Computed values

Formula & Symmetry & Theory & Remark & Result & measured \\
\hline
CrN & No. 166 & r2SCAN & - & largest atomic moment 2.29 μB; magnetisation 0.00 T; lead of parallel spins over the best other order -301 meV per magnetic atom & CrN (phase not stated): ordered moment = 2.36 μB (for Cr, 4.2 K, low-temperature distorted phase, neutron diffraction) \\
La5Cr3Tc3O18 & No. 1 & r2SCAN & - & largest atomic moment 2.28 μB; magnetisation 0.00 T; lead of parallel spins over the best other order -155 meV per magnetic atom & - \\
KCr2F5 & No. 11 & r2SCAN+U+rVV10 & - & largest atomic moment 3.05 μB; magnetisation 0.00 T; lead of parallel spins over the best other order -1 meV per magnetic atom & - \\
AgF2 & No. 64 & r2SCAN & - & largest atomic moment 0.48 μB; magnetisation 0.00 T & AgF2 (Pbca): ordered moment = 0.7 μB (powder, for Ag, neutron diffraction) \\
CoPd2Te2 & No. 166 & r2SCAN & - & largest atomic moment 2.14 μB; magnetisation 0.00 T; size of the spin polarisation at Fermi level 0.0 %; lead of parallel spins over the best other order -13 meV per magnetic atom & - \\
NaV2F6 & No. 125 & r2SCAN+U & the magnetic order is undecided & largest atomic moment 1.88 μB; magnetisation 0.49 T; size of the spin polarisation at Fermi level 100 %; lead of parallel spins over the best other order 1 meV per magnetic atom & - \\
Na3Co2SiO6 & No. 12 & r2SCAN & - & largest atomic moment 2.75 μB; magnetisation 0.00 T; lead of parallel spins over the best other order -111 meV per magnetic atom & - \\
LiMn2GeO6 & No. 2 & r2SCAN+U & - & largest atomic moment 3.30 μB; magnetisation 0.00 T; lead of parallel spins over the best other order -1 meV per magnetic atom & - \\